Cu6In2N in Fm-3m by DFT (r2SCAN) (remark: doubtful) → mean density of states in a window of roughly ±0.2 eV centred on E<sub>F</sub> 0.458 states/eV per atom
hexagonal Ge1 Ru6 Si2 in P-62m by rVV10 → mean density of states in a window of roughly ±0.2 eV centred on E<sub>F</sub> 0.941 states/eV per atom
BaSrFe2S6 in Fm-3m by HSE12s → mean density of states in a window of roughly ±0.2 eV centred on E<sub>F</sub> 0.345 states/eV per atom, spin polarization P close to the Fermi level -4.36 %, largest atomic spin magnetic moment 4.053 μB
cubic C4 Hf3 Zr1 in Pm-3m by DFT (LDA) → mean density of states in a window of roughly ±0.2 eV centred on E<sub>F</sub> 0.128 states/eV per atom
Rb2MnI5Br in I4mm by DFT (r2SCAN) → mean density of states in a window of roughly ±0.2 eV centred on E<sub>F</sub> 0.309 states/eV per atom, spin polarization P close to the Fermi level 35.43 %, largest atomic spin magnetic moment 3.644 μB
SrAg2GaGe in Imm2 by DFT-PBEsol → mean density of states in a window of roughly ±0.2 eV centred on E<sub>F</sub> 0.384 states/eV per atom, Hill shear modulus 23.46 GPa, polycrystalline Young's modulus (Hill) 63.04 GPa, polarization-averaged intraband plasma energy 4.809 eV, product of resistivity and electron mean free path, averaged over directions 16.24 10⁻¹⁶ Ω m², VRH Poisson's ratio 0.343
Zr2TaB6 in P6/mmm by DFT (LDA) → mean density of states in a window of roughly ±0.2 eV centred on E<sub>F</sub> 0.195 states/eV per atom
orthorhombic Hf3 N4 Ru1 in Cmmm, on the lattice of Hf3TiN4 by HISS → mean density of states in a window of roughly ±0.2 eV centred on E<sub>F</sub> 0.280 states/eV per atom
cubic Al2 Co1 in Fm-3m, on the lattice of PtAl2 by OFR2 → mean density of states in a window of roughly ±0.2 eV centred on E<sub>F</sub> 0.727 states/eV per atom, ⟨v<sub>F</sub>⟩ 5.094 10⁵ m/s, largest atomic spin magnetic moment 0.009 μB
D03 Fe3Ga in Fm-3m, +2.25% shear strain between [001] and [110] by TM → mean density of states in a window of roughly ±0.2 eV centred on E<sub>F</sub> 1.053 states/eV per atom, ⟨v<sub>F</sub>⟩ 2.520 10⁵ m/s, spin polarization P close to the Fermi level -54.23 %, largest atomic spin magnetic moment 2.395 μB [experimental value: unstrained Fe3Ga (Fm-3m): ordered moment 2.5 μB (for Fe)]
YTiS in P4/nmm by DFT-PBEsol → mean density of states in a window of roughly ±0.2 eV centred on E<sub>F</sub> 0.851 states/eV per atom, spin polarization P close to the Fermi level -44.19 %, Hill shear modulus 50.79 GPa, polycrystalline Young's modulus (Hill) 129.8 GPa, single-crystal elastic constant C11 152.1 GPa, single-crystal elastic constant C12 117.3 GPa
cubic Al1 C1 Nb3 in Pm-3m by HSEsol → mean density of states in a window of roughly ±0.2 eV centred on E<sub>F</sub> 0.925 states/eV per atom
RhPt5 in Cmmm, -3% biaxial strain in the (010) plane by DFT (r2SCAN) → mean density of states in a window of roughly ±0.2 eV centred on E<sub>F</sub> 1.729 states/eV per atom, elastic strain energy 28.20 meV atom⁻¹, direction-averaged in-plane stress σ<sub>ip</sub> (positive for tension) -10.79 GPa
hexagonal Ag2 Ba1 Sn3 in P6/mmm by DFT (LDA) (remark: doubtful) → mean density of states in a window of roughly ±0.2 eV centred on E<sub>F</sub> 0.404 states/eV per atom
B2 PdAl, -1.2% biaxial strain in the (001) plane by r²SCAN+rVV10 → mean density of states in a window of roughly ±0.2 eV centred on E<sub>F</sub> 0.299 states/eV per atom, ⟨v<sub>F</sub>⟩ 10.97 10⁵ m/s
cubic Al1 La3 O1 in Pm-3m by mBEEF → mean density of states in a window of roughly ±0.2 eV centred on E<sub>F</sub> 0.623 states/eV per atom
tetragonal Fe6 Ge1 Zn1 in P4/mmm, +1.6% biaxial strain in the (001) plane by AM05 → mean density of states in a window of roughly ±0.2 eV centred on E<sub>F</sub> 0.506 states/eV per atom, spin polarization P close to the Fermi level -36.87 %, largest atomic spin magnetic moment 2.468 μB
orthorhombic Fe5 Sn1 in Cmmm, on the lattice of Fe5Ge by DFT (r2SCAN) → mean density of states in a window of roughly ±0.2 eV centred on E<sub>F</sub> 0.535 states/eV per atom, spin polarization P close to the Fermi level -42.15 %, largest atomic spin magnetic moment 2.757 μB
tetragonal Mo1 W3 in P4/nmm by r²SCAN+SOC (remark: doubtful) → mean density of states in a window of roughly ±0.2 eV centred on E<sub>F</sub> 0.404 states/eV per atom
tetragonal Mo1 Si1 Y1 in P4/nmm by hybrid DFT (HSE06) → mean density of states in a window of roughly ±0.2 eV centred on E<sub>F</sub> 0.414 states/eV per atom, spin polarization P close to the Fermi level -34.77 %, single-crystal elastic constant C11 137.4 GPa, single-crystal elastic constant C12 169.7 GPa, single-crystal elastic constant C13 68.33 GPa, single-crystal elastic constant C33 202.8 GPa
tetragonal Hf1 In2 in P4/mmm by r²SCAN+D3(BJ) → mean density of states in a window of roughly ±0.2 eV centred on E<sub>F</sub> 0.626 states/eV per atom, ⟨v<sub>F</sub>⟩ 5.789 10⁵ m/s, polarization-averaged intraband plasma energy 5.416 eV, ħω_p,ab 5.786 eV, Drude plasma energy ħω_p along the c axis 4.587 eV, product of resistivity and electron mean free path, averaged over directions 11.40 10⁻¹⁶ Ω m²
orthorhombic In2 Rh1 in Cmc2<sub>1</sub>, -1.5% uniaxial strain along [001] by MS-B86bl → mean density of states in a window of roughly ±0.2 eV centred on E<sub>F</sub> 0.409 states/eV per atom
trigonal Mo1 Se3 Te1 Zr1 in P3m1 by hybrid DFT (HSE06) → mean density of states in a window of roughly ±0.2 eV centred on E<sub>F</sub> 0.172 states/eV per atom
orthorhombic C1 N3 Nb1 W3 in Amm2 by optPBE-vdW → mean density of states in a window of roughly ±0.2 eV centred on E<sub>F</sub> 0.382 states/eV per atom